Calculated properties

- ordered Ba0.125Ca0.875F2(110) surface (Fm-3m, cubic): r²SCAN surface energy per unit area 0.59 J m⁻²
- Cu8BeAl7O16 (R-3m): B3LYP computed Eg 0.00 eV
- In8 Ni1 Y2 (P4/mmm, tetragonal), hydrogen at an interstitial site: r²SCAN binding energy of an extra hydrogen atom to the host lattice -0.71 eV, effective volume of one added hydrogen atom 5.9 Å³, difference in total cell magnetic moment (with minus without one interstitial H atom) 0.00 μB
- SrAlTaO5 (C2/c): HSE computed smallest valence-to-conduction band separation at the same k-point 5.63 eV
- Ge2 Pr1 Rh2 (I4/mmm, tetragonal): r²SCAN V/N 18.3 A^3/atom; vs expt.: volume = 17.95 Å³/atom (diffraction)
- cubic Y2O3 (Ia-3, cubic), neutral oxygen vacancy: r²SCAN vacancy-induced Δμ_tot 0.00 μB
- Mn3 O12 P3 Sr1 (Imma, orthorhombic): r2SCAN+U total magnetic moment per atom 0.00 μB per atom
- In3 Sr1(20-21) surface (P63/mmc, hexagonal): GGA-PBEsol work function φ 3.47 eV
- Si1 Zr8 (I4/mmm, tetragonal): r²SCAN total magnetic moment per atom 0.00 μB per atom
- C1 N1 Zr2 (R-3m, rhombohedral): r²SCAN surface energy of the most stable facet and termination 1.63 J m⁻², work function Φ for the most stable facet and termination 2.75 eV
- Ni2 Si1 (Pnma, orthorhombic): r²SCAN rms Fermi velocity 3.97 10⁵ m/s, a-axis plasma frequency 4.47 eV, ωp,b 4.51 eV, Drude plasma frequency for E ∥ c 4.16 eV
- As1 Cs1 O6 Te1(0001) surface (P312, trigonal): r²SCAN IP 5.06 eV
- Cu2 Se1 Sn1 Te3 Zn1 (Cm, monoclinic): HSE computed smallest valence-to-conduction band separation at the same k-point 0.57 eV, computed electronic band gap Eg with SOC included 0.38 eV, theoretical density 5.83 g/cc, decomposition energy (negative if stable) 22 meV per atom
- Mg1 Ni2 O4 (I41/amd, tetragonal): r2SCAN+U maximum on-site magnetic moment 0.98 μB, magnetization 0.33 T, magnetic energy difference ΔE = E_other − EFM (lowest-energy other order) 4 meV per magnetic atom
- Hg1 Rb2 Se4 Sn1 (I-42m, tetragonal): DD-RSH-CAM with spin-orbit coupling computed Eg 2.87 eV
- C1 V2 Zr1 (Cmmm, orthorhombic): r2SCAN+rVV10 modulus of rigidity (G) 64 GPa, elastic modulus (E) 169 GPa
- Ba1 Mg7 O64 Zn56 (Cm, monoclinic): r²SCAN theoretical density 5.42 g/cc, decomposition energy (negative if stable) 23 meV per atom, cohesion energy 3.95 eV atom⁻¹
- Cu2 In1 O4 (I41/a, tetragonal), compare: mixture: GGA-PBEsol volume calculated with the PBEsol functional 10.26 A^3/atom, formation energy calculated with the PBEsol functional -0.953 eV atom⁻¹, largest magnetic moment on any atom in GGA-PBEsol 0.20 μB
- CoMnO3 (R-3), (10-14) surface: r²SCAN surface energy per unit area 1.30 J m⁻²
- CuSn2Sb3 (R3m): r2SCAN+rVV10 modulus of rigidity (G) 15 GPa, elastic modulus (E) 43 GPa
- As1 In1 Se3 (Cmc21, orthorhombic): rev-vdW-DF2 theoretical density 5.69 g/cc, decomposition energy (negative if stable) -6 meV per atom
- In1 Na1 Te2 (Ibam, orthorhombic): r2SCANh computed Eg 1.67 eV
- B2 Fe1 In1 O6 (R-3, rhombohedral), gap: HSE06, wavelength: 589, thickness: 500: r2SCAN+U with independent particles and HSE06's gap, where absorption reaches 1 per μm absorption onset (α = 1 μm⁻¹) 3.80 eV
- Ge1 Os1 (P213, cubic): r²SCAN V/N 14.7 A^3/atom